MS1 run on MgZnSe2 (Cm) finished: volume = 24.7 A^3/atom
r2SCAN meta-GGA run on FeCN₂ (P6₃/mmc) (remark: not the ground state) finished: volume = 10.3 A^3/atom [experimental value: volume 10.87 Å³/atom (293 K, diffraction)]